Computed values

Measurements on CdS (F-43m) find a highest zone-centre phonon of 246 cm⁻¹ (film, 4.1 nm, 100 K, in situ resonant Raman). With hybrid DFT (HSE06), we obtain for wurtzite CdS (P63mc) (remark: without LO-TO splitting) a highest zone-center phonon of 296 cm⁻¹.